DFT results

When ZnIn<sub>2</sub>SiN<sub>4</sub> (I-42m, No. 121) is calculated with HSE06, the lattice parameter along the a axis is 6.673 angstrom, the b-axis lattice constant is 6.673 angstrom, the c-axis lattice parameter is 9.138 angstrom, the crystallographic density D<sub>x</sub> is 6.188 g cm⁻³, the mean nearest-neighbor separation is 1.896 angstrom and the average distance from In to its 4 nearest neighbors is 2.130 angstrom.
When a S<sub>P</sub> center in Pd<sub>5</sub>ZnP (P4/mmm, No. 123) (1 out of 4) is calculated with r²SCAN, the lattice parameter along the a axis is 3.896 angstrom, the c-axis lattice parameter is 6.807 angstrom, the average bond length at the dopant site (8 nearest neighbors) is 2.429 angstrom and the ΔV/V (per-atom volumes) is 0.258 %.
We ran HSE06 on Pb<sub>4</sub>SSe<sub>3</sub> (C2/m, No. 12) and found that its lattice parameter along the a axis is 7.493 angstrom, its b-axis lattice constant is 4.328 angstrom, its c-axis lattice parameter is 14.35 angstrom, its crystallographic density D<sub>x</sub> is 7.957 g cm⁻³, its mean nearest-neighbor separation is 3.050 angstrom and its average distance from Se to its 6 nearest neighbors is 3.078 angstrom.
We ran PBEsol on a (101) thin film of Pd<sub>2</sub>AgCu<sub>3</sub> (approximately 8 Å thick, {310} in cubic notation) and found that its lattice parameter along the a axis is 3.000 angstrom, its b-axis lattice constant is 9.358 angstrom, its mean nearest-neighbor separation is 2.537 angstrom and its distance between the outermost atomic planes is 7.310 angstrom.
When a (100) film of PdAg3 (about 12 Å thick ({0001} on the underlying hexagonal axes)) is calculated with PBEsol, the lattice parameter along the a axis is 4.865 angstrom, the b-axis lattice constant is 5.679 angstrom, the mean nearest-neighbor separation is 2.795 angstrom and the distance between the outermost atomic planes is 9.303 angstrom.
When zirconium disilicide (P2<sub>1</sub>/m, No. 11) is calculated with r²SCAN, the lattice parameter along the a axis is 3.688 angstrom, the b-axis lattice constant is 3.667 angstrom, the c-axis lattice parameter is 7.657 angstrom, the crystallographic density D<sub>x</sub> is 4.870 g cm⁻³, the mean nearest-neighbor separation is 2.571 angstrom and the average distance from Si to its 8 nearest neighbors is 2.708 angstrom. Experiment gives ZrSi2 (orthorhombic, Cmcm) a density of 4.88 g/cm³ (theoretical density).
When a Se<sub>Te</sub> center (site 1 of 2) in Zn<sub>4</sub>STe<sub>3</sub> (Amm2, No. 38) (1 out of 12) is calculated with r²SCAN, the lattice parameter along the a axis is 4.185 angstrom, the b-axis lattice constant is 8.365 angstrom, the c-axis lattice parameter is 11.81 angstrom, the average bond length at the dopant site (4 nearest neighbors) is 2.488 angstrom and the ΔV/V (per-atom volumes) is -1.409 %.
When Sn substituting for Al in NiAs-type AlP (P63/mmc) (1 in 36) is calculated with r²SCAN, the lattice parameter along the a axis is 3.602 angstrom, the c-axis lattice parameter is 5.749 angstrom, the average bond length at the dopant site (6 nearest neighbors) is 2.623 angstrom and the ΔV/V (per-atom volumes) is 1.012 %.
When a Cu<sub>Al</sub> center in Co<sub>2</sub>AlSi<sub>2</sub> (P-3m1, No. 164) (1 out of 6) is calculated with r²SCAN, the lattice parameter along the a axis is 3.887 angstrom, the c-axis lattice parameter is 4.584 angstrom, the average bond length at the dopant site (6 nearest neighbors) is 2.359 angstrom and the ΔV/V (per-atom volumes) is -0.328 %.
When Au substituting for Ag in Y2AgSn (P4/mmm) (1 in 8) is calculated with r²SCAN, the lattice parameter along the a axis is 5.106 angstrom, the c-axis lattice parameter is 3.882 angstrom, the average bond length at the dopant site (14 nearest neighbors) is 3.425 angstrom and the ΔV/V (per-atom volumes) is 0.029 %.
We ran r2SCAN+D3(BJ) on HfSTe (Pm, No. 6) and found that its lattice parameter along the a axis is 6.524 angstrom, its b-axis lattice constant is 3.788 angstrom, its c-axis lattice parameter is 13.13 angstrom, its crystallographic density D<sub>x</sub> is 6.922 g cm⁻³, its mean nearest-neighbor separation is 2.645 angstrom and its interaxial angle β in the conventional cell is 90.46 degrees.
We ran r²SCAN on an isolated sheet of silicon monophosphide and found that its lattice parameter along the a axis is 3.520 angstrom and its distance between the outermost atomic planes is 4.365 angstrom.
When a Ge<sub>In</sub> center in HfIn<sub>2</sub> (P4/mmm, No. 123) (1 out of 16) is calculated with r²SCAN, the lattice parameter along the a axis is 3.111 angstrom, the c-axis lattice parameter is 7.206 angstrom, the average bond length at the dopant site (9 nearest neighbors) is 3.001 angstrom and the ΔV/V (per-atom volumes) is -1.022 %.
We ran r²SCAN on Mn<sub>5</sub>FeGe<sub>3</sub> (P6<sub>3</sub>/mcm, No. 193) and found that its lattice parameter along the a axis is 7.354 angstrom and its c-axis lattice parameter is 5.287 angstrom.
We ran r²SCAN on a C<sub>N</sub> center in YZr<sub>4</sub>N<sub>4</sub> (I4/m, No. 87) (1 out of 16) and found that its lattice parameter along the a axis is 7.440 angstrom, its c-axis lattice parameter is 4.581 angstrom, its average bond length at the dopant site (6 nearest neighbors) is 2.315 angstrom and its ΔV/V (per-atom volumes) is 0.566 %.
When a (100) thin film of RhNi<sub>3</sub> (~8 Å thick ({0001} of the parent hexagonal lattice)) is calculated with PBEsol, the lattice parameter along the a axis is 4.384 angstrom, the b-axis lattice constant is 5.045 angstrom, the mean nearest-neighbor separation is 2.479 angstrom and the distance between the outermost atomic planes is 6.103 angstrom.
We ran HSE06 on TaPtAl (F-43m, No. 216) and found that its lattice parameter along the a axis is 6.023 angstrom, its crystallographic density D<sub>x</sub> is 12.25 g cm⁻³, its mean nearest-neighbor separation is 2.608 angstrom and its average distance from Al to its 4 nearest neighbors is 2.608 angstrom.
We ran r²SCAN on ScZr<sub>2</sub>Al (P4/mmm, No. 123) and found that its lattice parameter along the a axis is 4.377 angstrom and its c-axis lattice parameter is 4.381 angstrom.
We ran r²SCAN on SrCu<sub>3</sub>O<sub>4</sub> (Cmmm, No. 65) and found that its lattice parameter along the a axis is 5.468 angstrom, its b-axis lattice constant is 10.92 angstrom and its c-axis lattice parameter is 3.557 angstrom.
We ran HSE06 on Ca<sub>2</sub>CrN<sub>3</sub> (P-1, No. 2) and found that its lattice parameter along the a axis is 5.541 angstrom, its b-axis lattice constant is 5.689 angstrom, its c-axis lattice parameter is 6.290 angstrom, its crystallographic density D<sub>x</sub> is 3.563 g cm⁻³, its mean nearest-neighbor separation is 1.957 angstrom and its min. internuclear distance is 1.671 angstrom. Experimentally, Ca2CrN3 (P-1) has a = 5.556, b = 5.72, c = 6.328 Å (single crystal, 173 K, single-crystal X-ray diffraction, on the paper's own axes).
When an As<sub>Pd</sub> center in pyrite-type palladium dinitride (12.5% As-doped) is calculated with r²SCAN (remark: doubtful), the lattice parameter along the a axis is 4.949 angstrom, the average bond length at the dopant site (6 nearest neighbors) is 2.180 angstrom and the ΔV/V (per-atom volumes) is -6.153 %.
We ran r²SCAN on a Cu<sub>Pd</sub> center in potassium hexafluoropalladate(IV) (P-3m1, No. 164) (1 out of 6) and found that its lattice parameter along the a axis is 5.687 angstrom, its c-axis lattice parameter is 4.619 angstrom, its average bond length at the dopant site (6 nearest neighbors) is 1.836 angstrom and its ΔV/V (per-atom volumes) is -0.717 %.
We ran r²SCAN on Ni<sub>4</sub>CuSe<sub>8</sub> (F-43m, No. 216) and found that its lattice parameter along the a axis is 9.983 angstrom, its crystallographic density D<sub>x</sub> is 6.209 g cm⁻³, its mean nearest-neighbor separation is 2.363 angstrom and its min. internuclear distance is 2.357 angstrom.
We ran r²SCAN on Pt<sub>3</sub>NiAl<sub>5</sub> (P3m1, No. 156) and found that its lattice parameter along the a axis is 4.147 angstrom and its c-axis lattice parameter is 10.10 angstrom.
We ran r²SCAN on inverse perovskite Sc<sub>3</sub>InN and found that its lattice parameter along the a axis is 4.464 angstrom, its crystallographic density D<sub>x</sub> is 4.924 g cm⁻³, its mean nearest-neighbor separation is 2.417 angstrom and its average distance from Sc to its 2 nearest neighbors is 2.232 angstrom. Experiment gives it a = 4.45 Å (powder).
When a Mo<sub>Ir</sub> center in Ca<sub>4</sub>IrO<sub>6</sub> (R-3c, No. 167) (1 out of 4) is calculated with r²SCAN, the lattice parameter along the a axis is 9.317 angstrom, the c-axis lattice parameter is 11.21 angstrom, the average bond length at the dopant site (6 nearest neighbors) is 1.927 angstrom and the ΔV/V (per-atom volumes) is 0.585 %.
When a Ta<sub>Ti</sub> center in half-Heusler TiRhSb (1 out of 8) is calculated with r²SCAN, the lattice parameter along the a axis is 6.115 angstrom, the average bond length at the dopant site (4 nearest neighbors) is 2.618 angstrom and the ΔV/V (per-atom volumes) is 0.496 %.
When an In<sub>Ga</sub> center (site 3 of 7) in Ga<sub>7</sub>P<sub>4</sub>As<sub>2</sub>Sb (R3m, No. 160) (1 out of 21) is calculated with r²SCAN, the lattice parameter along the a axis is 3.979 angstrom, the c-axis lattice parameter is 68.41 angstrom, the average bond length at the dopant site (4 nearest neighbors) is 2.629 angstrom and the ΔV/V (per-atom volumes) is 1.099 %.
We ran PBEsol on an As<sub>In</sub> center in D019 Ni<sub>3</sub>In (1 out of 6) and found that its lattice parameter along the a axis is 5.218 angstrom, its c-axis lattice parameter is 4.153 angstrom, its average bond length at the dopant site (12 nearest neighbors) is 2.548 angstrom and its ΔV/V (per-atom volumes) is -2.087 %.
When a Se<sub>Cl</sub> center (site 1 of 2) in Na<sub>2</sub>CdSnCl<sub>6</sub> (R3, No. 146) (1 out of 24) is calculated with HSE06, the lattice parameter along the a axis is 6.999 angstrom, the c-axis lattice parameter is 18.84 angstrom, the average bond length at the dopant site (4 nearest neighbors) is 2.750 angstrom and the ΔV/V (per-atom volumes) is 0.144 %.
When Cd substituting for Sr in Sr2SnO4 (Cmce) (1 in 8) is calculated with HSE06, the lattice parameter along the a axis is 5.718 angstrom, the b-axis lattice constant is 12.48 angstrom, the c-axis lattice parameter is 5.771 angstrom, the average bond length at the dopant site (8 nearest neighbors) is 2.714 angstrom and the ΔV/V (per-atom volumes) is -0.649 %.
When MnGaGe (P4/nmm, No. 129) is calculated with PBEsol, the lattice parameter along the a axis is 3.879 angstrom and the c-axis lattice parameter is 5.745 angstrom. In the lab, it shows a = 3.966, c = 5.885 Å.